{"compound": "Ag1 Cr4 Ni1 S8", "space_group": "F-43m, cubic", "method": "PET-OMat-S (machine-learned potential)", "isotropic shear modulus μ (Hill approximation) [GPa]": 32.81, "VRH Young's modulus [GPa]": 85.64, "elastic stiffness coefficient c11 [GPa]": 119.9, "elastic stiffness coefficient c12 [GPa]": 49.95, "elastic stiffness coefficient c44 [GPa]": 31.45, "Poisson's ratio from the Hill-averaged bulk and shear moduli": 0.305}
{"compound": "C1 O1 Sc1 Y1", "space_group": "P63mc, hexagonal", "method": "MACE-MPA-0+D3(BJ) (machine-learned potential)", "isotropic shear modulus μ (Hill approximation) [GPa]": 53.52, "VRH Young's modulus [GPa]": 142.0, "elastic stiffness coefficient c11 [GPa]": 224.3, "elastic stiffness coefficient c12 [GPa]": 97.37, "elastic stiffness coefficient c13 [GPa]": 95.36, "elastic stiffness coefficient c33 [GPa]": 202.8}
{"compound": "Bi1 I2 O2 Y1", "space_group": "P4mm, tetragonal", "method": "DFT-LDA", "isotropic shear modulus μ (Hill approximation) [GPa]": 24.35, "VRH Young's modulus [GPa]": 60.24, "elastic stiffness coefficient c11 [GPa]": 125.6, "elastic stiffness coefficient c12 [GPa]": 39.12, "elastic stiffness coefficient c13 [GPa]": 16.84}
{"compound": "Al4 In2 N3 P3", "space_group": "Cm, monoclinic", "method": "DFT (PBEsol)", "isotropic shear modulus μ (Hill approximation) [GPa]": 52.72, "VRH Young's modulus [GPa]": 136.8, "frequency of the highest optical mode at Γ in the computed cell [cm⁻¹]": 717.4, "Poisson's ratio from the Hill-averaged bulk and shear moduli": 0.298, "empirical-model Hv [GPa]": 7.960, "polycrystalline longitudinal sound velocity [km s⁻¹]": 6.789}
{"compound": "Ag1 O4 Se1", "space_group": "P-1, triclinic", "method": "DFT (PBEsol)", "isotropic shear modulus μ (Hill approximation) [GPa]": 11.05, "VRH Young's modulus [GPa]": 28.43, "Poisson's ratio from the Hill-averaged bulk and shear moduli": 0.286, "polycrystalline longitudinal sound velocity [km s⁻¹]": 2.886, "polycrystalline shear wave velocity [km s⁻¹]": 1.580, "Debye temperature derived from elastic moduli [K]": 209.6}
{"compound": "Al4P2BiSb", "space_group": "P-4m2", "method": "PET-OMAD-S (machine-learned potential)", "isotropic shear modulus μ (Hill approximation) [GPa]": 29.25, "VRH Young's modulus [GPa]": 75.74, "elastic stiffness coefficient c11 [GPa]": 104.3, "elastic stiffness coefficient c12 [GPa]": 32.96, "elastic stiffness coefficient c13 [GPa]": 48.43, "elastic stiffness coefficient c33 [GPa]": 85.41}
{"compound": "SrCu4Ag", "space_group": "F-43m", "method": "PET-MAD-S 1.6 (machine-learned potential)", "isotropic shear modulus μ (Hill approximation) [GPa]": 25.81, "VRH Young's modulus [GPa]": 69.23, "elastic stiffness coefficient c11 [GPa]": 104.6, "elastic stiffness coefficient c12 [GPa]": 56.68, "elastic stiffness coefficient c44 [GPa]": 27.12, "Poisson's ratio from the Hill-averaged bulk and shear moduli": 0.341}
{"compound": "ordered CaGaAlSe1.5S2.5", "space_group": "P1, triclinic", "method": "PET-OMat-S (machine-learned potential)", "isotropic shear modulus μ (Hill approximation) [GPa]": 17.40, "VRH Young's modulus [GPa]": 46.55, "frequency of the highest optical mode at Γ in the computed cell [cm⁻¹]": 437.1, "mixing enthalpy with respect to Cmcm CaGaAlS4 and Cmcm CaGaAlSe4 [meV per atom]": 0.110, "Poisson's ratio from the Hill-averaged bulk and shear moduli": 0.338, "polycrystalline longitudinal sound velocity [km s⁻¹]": 4.687}
{"compound": "Sr4AsBiO", "space_group": "I4mm", "method": "PET-MAD-S 1.6 (machine-learned potential)", "isotropic shear modulus μ (Hill approximation) [GPa]": 29.11, "VRH Young's modulus [GPa]": 70.02, "elastic stiffness coefficient c11 [GPa]": 84.64, "elastic stiffness coefficient c12 [GPa]": 20.93, "elastic stiffness coefficient c13 [GPa]": 17.80, "elastic stiffness coefficient c33 [GPa]": 72.23}
{"compound": "Pd5AgSi", "space_group": "P4/mmm", "method": "PET-OMat-S (machine-learned potential)", "isotropic shear modulus μ (Hill approximation) [GPa]": 44.02, "VRH Young's modulus [GPa]": 119.6, "elastic stiffness coefficient c11 [GPa]": 186.8, "elastic stiffness coefficient c12 [GPa]": 123.0, "elastic stiffness coefficient c13 [GPa]": 115.8, "elastic stiffness coefficient c33 [GPa]": 187.6}
{"compound": "Ag1 Al1 Hf1 Ni1", "space_group": "P63mc, hexagonal", "method": "MACE-MPA-0 (machine-learned potential)", "isotropic shear modulus μ (Hill approximation) [GPa]": 52.96, "VRH Young's modulus [GPa]": 139.8, "elastic stiffness coefficient c11 [GPa]": 199.0, "elastic stiffness coefficient c12 [GPa]": 103.9, "elastic stiffness coefficient c13 [GPa]": 83.99, "elastic stiffness coefficient c33 [GPa]": 219.6}
{"compound": "N1 S3 Y4", "space_group": "I4/mmm, tetragonal", "method": "PET-MAD-S 1.6 (machine-learned potential)", "isotropic shear modulus μ (Hill approximation) [GPa]": 55.91, "VRH Young's modulus [GPa]": 140.5, "elastic stiffness coefficient c11 [GPa]": 233.4, "elastic stiffness coefficient c12 [GPa]": 23.55, "elastic stiffness coefficient c13 [GPa]": 34.57, "elastic stiffness coefficient c33 [GPa]": 212.7}
{"compound": "Al4 As1 N1 P2", "space_group": "Cm, monoclinic", "method": "DFT (PBEsol)", "isotropic shear modulus μ (Hill approximation) [GPa]": 50.00, "VRH Young's modulus [GPa]": 127.9, "Poisson's ratio from the Hill-averaged bulk and shear moduli": 0.279, "empirical-model Hv [GPa]": 7.549, "polycrystalline longitudinal sound velocity [km s⁻¹]": 7.370}
{"compound": "Ba3Pd3Zn3GaSi2", "space_group": "Cm", "method": "PET-OMAD-S (machine-learned potential)", "isotropic shear modulus μ (Hill approximation) [GPa]": 19.22, "VRH Young's modulus [GPa]": 51.52, "frequency of the highest optical mode at Γ in the computed cell [cm⁻¹]": 314.2, "mixing enthalpy with respect to R3m BaPdZnGa and R3m BaPdZnSi [meV per atom]": -0.680, "Poisson's ratio from the Hill-averaged bulk and shear moduli": 0.340, "polycrystalline longitudinal sound velocity [km s⁻¹]": 3.549}
{"compound": "Pb3TeO4I2", "space_group": "Amm2", "method": "SevenNet-0 (machine-learned potential)", "isotropic shear modulus μ (Hill approximation) [GPa]": 14.36, "VRH Young's modulus [GPa]": 37.49, "Poisson's ratio from the Hill-averaged bulk and shear moduli": 0.305, "polycrystalline longitudinal sound velocity [km s⁻¹]": 2.612, "polycrystalline shear wave velocity [km s⁻¹]": 1.382, "Debye temperature derived from elastic moduli [K]": 160.4}
{"compound": "Ga1 Pt1 Zr1", "space_group": "P63/mmc, hexagonal", "method": "MACE-MPA-0 (machine-learned potential)", "isotropic shear modulus μ (Hill approximation) [GPa]": 53.08, "VRH Young's modulus [GPa]": 141.5, "elastic stiffness coefficient c11 [GPa]": 264.7, "elastic stiffness coefficient c12 [GPa]": 141.2, "elastic stiffness coefficient c13 [GPa]": 96.64, "elastic stiffness coefficient c33 [GPa]": 151.1}
{"compound": "B4 In1 Sb5", "space_group": "Imm2, orthorhombic", "method": "PET-OMAD-S (machine-learned potential)", "isotropic shear modulus μ (Hill approximation) [GPa]": 52.29, "VRH Young's modulus [GPa]": 129.8, "Poisson's ratio from the Hill-averaged bulk and shear moduli": 0.241, "empirical-model Hv [GPa]": 7.896, "polycrystalline longitudinal sound velocity [km s⁻¹]": 4.947, "polycrystalline shear wave velocity [km s⁻¹]": 2.888}
{"compound": "Al1 La1 Li2 O4", "space_group": "I-42m, tetragonal", "method": "DFT-LDA", "isotropic shear modulus μ (Hill approximation) [GPa]": 59.12, "VRH Young's modulus [GPa]": 154.8, "elastic stiffness coefficient c11 [GPa]": 262.0, "elastic stiffness coefficient c12 [GPa]": 87.53, "elastic stiffness coefficient c13 [GPa]": 92.70}
{"compound": "ordered In0.6Al0.4P", "space_group": "I-4m2, tetragonal", "method": "PET-OMAD-S (machine-learned potential)", "isotropic shear modulus μ (Hill approximation) [GPa]": 34.37, "VRH Young's modulus [GPa]": 88.96, "elastic stiffness coefficient c11 [GPa]": 126.1, "elastic stiffness coefficient c12 [GPa]": 34.06, "elastic stiffness coefficient c13 [GPa]": 56.84, "elastic stiffness coefficient c33 [GPa]": 101.2}
{"compound": "In2S2Se", "space_group": "I41md", "method": "DFT (PBEsol)", "isotropic shear modulus μ (Hill approximation) [GPa]": 10.59, "VRH Young's modulus [GPa]": 26.49, "elastic stiffness coefficient c11 [GPa]": 39.15, "elastic stiffness coefficient c12 [GPa]": 6.97, "elastic stiffness coefficient c13 [GPa]": 8.50, "elastic stiffness coefficient c33 [GPa]": 33.06}
{"compound": "Li2 S4 Sn1 Zn1", "space_group": "I-42m, tetragonal", "method": "PET-OMAD-S (machine-learned potential)", "isotropic shear modulus μ (Hill approximation) [GPa]": 18.50, "VRH Young's modulus [GPa]": 48.64, "elastic stiffness coefficient c11 [GPa]": 63.00, "elastic stiffness coefficient c12 [GPa]": 42.78, "elastic stiffness coefficient c13 [GPa]": 32.82, "elastic stiffness coefficient c33 [GPa]": 54.66}
{"compound": "Ag1 As2 Ca2 Cu1", "space_group": "P-6m2, hexagonal", "method": "DFT (PBEsol)", "isotropic shear modulus μ (Hill approximation) [GPa]": 38.33, "VRH Young's modulus [GPa]": 96.05, "elastic stiffness coefficient c11 [GPa]": 155.5, "elastic stiffness coefficient c12 [GPa]": 65.06, "elastic stiffness coefficient c13 [GPa]": 30.96, "elastic stiffness coefficient c33 [GPa]": 73.32}
{"compound": "Ga2 In1 Sb3", "space_group": "P63mc, hexagonal", "method": "PET-OMAD-S (machine-learned potential)", "isotropic shear modulus μ (Hill approximation) [GPa]": 22.71, "VRH Young's modulus [GPa]": 58.34, "elastic stiffness coefficient c11 [GPa]": 75.64, "elastic stiffness coefficient c12 [GPa]": 32.36, "elastic stiffness coefficient c13 [GPa]": 24.06, "elastic stiffness coefficient c33 [GPa]": 93.98}
{"compound": "Al1 Cu2 S3 Se1 Tl1", "space_group": "P1, triclinic", "method": "SevenNet-l3i5 (machine-learned potential)", "isotropic shear modulus μ (Hill approximation) [GPa]": 20.75, "VRH Young's modulus [GPa]": 56.31, "frequency of the highest optical mode at Γ in the computed cell [cm⁻¹]": 394.1, "mixing enthalpy with respect to I-4 Cu2TlAlSe4 and I-4 Cu2TlAlS4 [meV per atom]": 0.050, "Poisson's ratio from the Hill-averaged bulk and shear moduli": 0.357, "polycrystalline longitudinal sound velocity [km s⁻¹]": 4.260}
{"compound": "Ga4SnSb2S", "space_group": "I-42m", "method": "DFT (PBEsol)", "isotropic shear modulus μ (Hill approximation) [GPa]": 28.69, "VRH Young's modulus [GPa]": 72.41, "elastic stiffness coefficient c11 [GPa]": 77.25, "elastic stiffness coefficient c12 [GPa]": 38.78, "elastic stiffness coefficient c13 [GPa]": 37.22, "elastic stiffness coefficient c33 [GPa]": 75.46}
{"compound": "α-tin monosulfide", "space_group": "Pnma, orthorhombic", "system": "under 4.5 GPa", "measured": "SnS (Pnma): shear modulus 23.1 GPa (at room temperature, from the speeds of sound, on a sintered polycrystal); SnS (Pnma) at ambient pressure: Young's modulus 39.6 GPa (ultrasonic pulse echo), Poisson's ratio 0.251 (polycrystal, 97% dense, ultrasonic longitudinal and transverse speeds), longitudinal speed of sound 3.715 km/s (ultrasonic pulse echo), transverse speed of sound 1701 m/s (ultrasonic pulse echo); SnS (orthorhombic layer, Pnma) at ambient pressure: Debye temperature 300 K (calorimetric, three-dimensional Debye fit over narrow temperature range)", "method": "DFT (PBEsol)", "isotropic shear modulus μ (Hill approximation) [GPa]": 35.81, "VRH Young's modulus [GPa]": 91.02, "Poisson's ratio from the Hill-averaged bulk and shear moduli": 0.271, "polycrystalline longitudinal sound velocity [km s⁻¹]": 4.422, "polycrystalline shear wave velocity [km s⁻¹]": 2.479, "Debye temperature derived from elastic moduli [K]": 295.5}
{"compound": "Au5 W1", "space_group": "Cmmm, orthorhombic", "method": "PET-OMAD-S (machine-learned potential)", "isotropic shear modulus μ (Hill approximation) [GPa]": 35.48, "VRH Young's modulus [GPa]": 100.2, "Poisson's ratio from the Hill-averaged bulk and shear moduli": 0.412, "polycrystalline longitudinal sound velocity [km s⁻¹]": 3.501, "polycrystalline shear wave velocity [km s⁻¹]": 1.352, "Debye temperature derived from elastic moduli [K]": 178.7}
{"compound": "O6 Os2 Sr1", "space_group": "P-31m, trigonal", "method": "DFT (PBEsol)", "isotropic shear modulus μ (Hill approximation) [GPa]": 35.83, "VRH Young's modulus [GPa]": 95.99, "elastic stiffness coefficient c11 [GPa]": 209.7, "elastic stiffness coefficient c12 [GPa]": 139.1, "elastic stiffness coefficient c13 [GPa]": 63.04, "elastic stiffness coefficient c33 [GPa]": 88.43}
{"compound": "Ca1 Ge1 In2 Si1", "space_group": "C2/m, monoclinic", "method": "PET-MAD-S 1.6 (machine-learned potential)", "isotropic shear modulus μ (Hill approximation) [GPa]": 29.31, "VRH Young's modulus [GPa]": 73.85, "frequency of the highest optical mode at Γ in the computed cell [cm⁻¹]": 288.3, "mixing enthalpy with respect to P-3m1 CaIn2Ge2 and P-3m1 CaIn2Si2 [meV per atom]": -0.890, "Poisson's ratio from the Hill-averaged bulk and shear moduli": 0.260, "polycrystalline longitudinal sound velocity [km s⁻¹]": 4.276}
{"compound": "chalcopyrite silver gallium telluride", "method": "DFT (PBEsol)", "isotropic shear modulus μ (Hill approximation) [GPa]": 18.15, "VRH Young's modulus [GPa]": 48.47, "elastic stiffness coefficient c11 [GPa]": 65.69, "elastic stiffness coefficient c12 [GPa]": 41.57, "elastic stiffness coefficient c13 [GPa]": 41.44, "elastic stiffness coefficient c33 [GPa]": 62.12}
{"compound": "Cs1 F6 Li1 Pt1", "space_group": "P312, trigonal", "method": "SevenNet-0 (machine-learned potential)", "isotropic shear modulus μ (Hill approximation) [GPa]": 10.47, "VRH Young's modulus [GPa]": 27.59, "elastic stiffness coefficient c11 [GPa]": 40.08, "elastic stiffness coefficient c12 [GPa]": 20.50, "elastic stiffness coefficient c13 [GPa]": 17.05, "elastic stiffness coefficient c33 [GPa]": 38.32}
{"compound": "B2 Ca1 Ge1 O6", "space_group": "R-3, rhombohedral", "method": "r2SCAN meta-GGA", "isotropic shear modulus μ (Hill approximation) [GPa]": 75.40, "VRH Young's modulus [GPa]": 192.4, "elastic stiffness coefficient c11 [GPa]": 342.8, "elastic stiffness coefficient c12 [GPa]": 98.42, "elastic stiffness coefficient c13 [GPa]": 81.78}